monoclinic NbAu$_{4}$ (C2/m) by HSE06 -> atomic volume 17.3 Å3/atom
trigonal Ba$_{3}$FeBi$_{2}$O$_{9}$ (P$\bar{3}$m1), 1.5 GPa by PBEsol+DMFT -> calculated bandgap 0.00 eV
tetragonal CaMnSn (P4/nmm) by r2SCAN (remark: not the ground state; without LO-TO splitting) -> highest optical phonon frequency at Γ 197 1/cm
Sn2S3Se (P3m1) by LDA (remark: doubtful: it includes the strain energy of another functional's geometry) -> ΔE$_{f}$ -0.31 eV atom⁻¹
L21 Ru$_{2}$MnGa by PBEsol (remark: not the ground state) -> wavenumber of the lowest-lying optical phonon at the Brillouin zone centre (negative if imaginary) 227.9 1/cm
orthorhombic KSnH (Ama2), biaxial ε$_{∥}$ = -3%, (001) plane by HSE06 (remark: doubtful: the cells may differ in a second way, such as a distortion that only some of them made, so their differences needn't come from the stated change) -> calculated min. direct gap 1.399 eV, strain energy per atom 4.229 meV/atom, avg. in-plane stress (+ = tension) -0.789 GPa
Rh2PtAl3 (P4/mmm) by PBEsol -> atomic volume 13.5 Å3/atom
rhombohedral MgHfO$_{3}$ (R$\bar{3}$) by PBEsol (remark: without LO-TO splitting) -> highest optical phonon frequency at Γ 660 1/cm
Ga2GeSe (I-42d), at 6 GPa by MACE-MPA-0+D3(BJ) (machine-learned potential) -> atomic volume 21.8 Å3/atom
rhombohedral Sc$_{2}$SnSe (R$\bar{3}$m) by MACE-MPA-0 (machine-learned potential) -> C$_{44}$ 61.07 GPa, Hill-averaged Poisson ratio 0.292, isotropic aggregate V$_{P}$ 4.648 km/s, polycrystalline shear wave velocity 2.521 km/s, Θ$_{D}$ (elastic) 296.1 K
HfS2 (C2/m) by GW (G0W0@HSE06) -> calculated bandgap 2.16 eV [measured: HfS2 (CdI2-type layered hexagonal, P-3m1): band gap 2.01 eV (single crystal, 300 K, optical absorption)]
monoclinic Sn$_{5}$SiP$_{6}$ (Cm) by rVV10 (remark: doubtful: it relaxed to a cell whose proportions differ from the given one's by over 8%) -> mean density of states in a window of roughly ±0.4 eV centred on E$_{F}$ 0.116 states/eV per atom, ω$_{max}$(Γ) of the simulation cell 399.8 1/cm, enthalpy of mixing ΔH$_{mix}$ from the R3m end members SiP and SnP 20.36 meV/atom
rhombohedral AgTaO$_{3}$ (R$\bar{3}$c) by r2SCAN -> average high-frequency dielectric constant 5.937, polarization-averaged long-wavelength refractive index 2.437, birefringence n$_{∥}$ − n$_{⊥}$ relative to the optic axis -0.003
InGa2Al2P5 (Cm) by PBEsol -> atomic volume 21.2 Å3/atom
cubic BaSrCrTaO$_{6}$ (F$\bar{4}$3m), 6 GPa by HSE06 (remark: not the ground state) -> largest on-site spin moment 2.549 μ_B
hexagonal NbNiCuAl (P6$_{3}$mc) by PBEsol -> C$_{33}$ 331.8 GPa, C$_{44}$ 84.91 GPa, Hill-averaged Poisson ratio 0.289, isotropic aggregate V$_{P}$ 6.374 km/s, polycrystalline shear wave velocity 3.471 km/s, Θ$_{D}$ (elastic) 482.7 K
Cu3AsS4 (P-43m) by mBEEF -> atomic volume 18.4 Å3/atom [measured: Cu3AsS4 (Pmn21): volume 18.46 Å³/atom (diffraction)]
trigonal GaAlSb$_{2}$ (P3m1), under uniaxial strain of +2% in the [0001] direction, other dimensions fixed by r2SCAN -> calculated min. direct gap 0.454 eV
hexagonal CdCu (P$\bar{6}$m2), lattice fixed to that of AuCu by HSE06 -> calculated bandgap 0.00 eV
trigonal HfV$_{2}$Rh$_{9}$ (P$\bar{3}$m1) by HSE06 -> atomic volume 13.8 Å3/atom
ScCu2GaO4 (P-3m1), +0.75% biaxial strain in the (0001) plane by PBEsol -> wavenumber of the lowest-lying optical phonon at the Brillouin zone centre (negative if imaginary) 44.01 1/cm, κ$_{l}$,avg (300 K) 13.55 W m⁻¹ K⁻¹, in-plane (⊥ c) lattice thermal conductivity at 300 K 10.71 W m⁻¹ K⁻¹, c-axis component of the lattice thermal conductivity tensor at 300 K 19.23 W m⁻¹ K⁻¹, mean κ$_{lat}$ of the monoisotopic crystal at T = 300 K 13.73 W m⁻¹ K⁻¹
monoclinic Cd$_{2}$GaAl (C2/m) by HSE06 -> ΔE$_{f}$ 0.10 eV atom⁻¹
rhombohedral SrLaNO (R3m) by PBEsol (remark: doubtful: it relaxed to a cell whose proportions differ from the given one's by over 8%) -> low-frequency dielectric constant 42.6
monoclinic InGa$_{2}$Al$_{3}$As$_{4}$Sb$_{2}$ (Cm) by PET-OMat-S (machine-learned potential) -> modulus of rigidity (Hill average) 30.78 GPa, E$_{Hill}$ 77.55 GPa, ω$_{max}$(Γ) of the simulation cell 339.8 1/cm, enthalpy of mixing ΔH$_{mix}$ from the Cm end members In$_{3}$Al$_{3}$As$_{4}$Sb$_{2}$ and Ga$_{3}$Al$_{3}$As$_{4}$Sb$_{2}$ 0.703 meV/atom, Hill-averaged Poisson ratio 0.260, empirically predicted hardness H$_{V}$ 4.648 GPa